[MACE-MPA-0 (machine-learned potential)] K2AgGaH6 (space group Fm-3m, No. 225), at 6 GPa: mean atomic volume = 11.2 Å³/atom
[rev-vdW-DF2] NiCoN2Cl2 (space group Amm2, No. 38) (remark: not the ground state): mean atomic volume = 13.9 Å³/atom
[PBEsol] Cs2Ni3P2Cl2 (space group Fmm2, No. 42), at 2 GPa: mean atomic volume = 22.3 Å³/atom
[CHGNet 0.3.0 (machine-learned potential)] Rb2GeSe3 (space group C2/m, No. 12), -2.4% uniaxial strain along [001]: mean atomic volume = 36.4 Å³/atom [expt.: unstrained Rb2GeSe3 (C2/m): volume 33.99 Å³/atom (diffraction)]
[r2SCAN+rVV10] GeSb2Se4 (space group R3m): mean atomic volume = 26.0 Å³/atom
[MACE-MPA-0+D3(BJ) (machine-learned potential)] Sb2O3 (space group Fd-3m, No. 227), +1% biaxial strain in the (001) plane: mean atomic volume = 17.8 Å³/atom [expt.: unstrained Sb2O3 (Fd-3m): volume 17.10 Å³/atom (diffraction)]
[PET-OMat-S (machine-learned potential)] Ge2FeTaO6 (space group P4/mmm, No. 123): mean atomic volume = 12.4 Å³/atom
[LDA] hexagonal diamond Si (space group P63/mmc, No. 194): mean atomic volume = 19.7 Å³/atom [expt.: Si (Fd-3m): volume 20.02 Å³/atom (diffraction)]
[EAM (force field)] TiTaAl6 (space group Cmmm), +3% biaxial strain in the (001) plane: mean atomic volume = 17.5 Å³/atom
[SevenNet-0 (machine-learned potential)] CaZrO3 (space group P4mm, No. 99): mean atomic volume = 14.9 Å³/atom [expt.: CaZrO3 (Pm-3m): volume 12.99 Å³/atom (diffraction)]
[PBE] ilmenite AgSbO3 (space group R-3, No. 148): mean atomic volume = 14.4 Å³/atom [expt.: AgSbO3 (Fd-3m): volume 13.44 Å³/atom (298 K, diffraction)]
[PBEsol] Ru3Rh (space group Pmm2, No. 25): mean atomic volume = 13.4 Å³/atom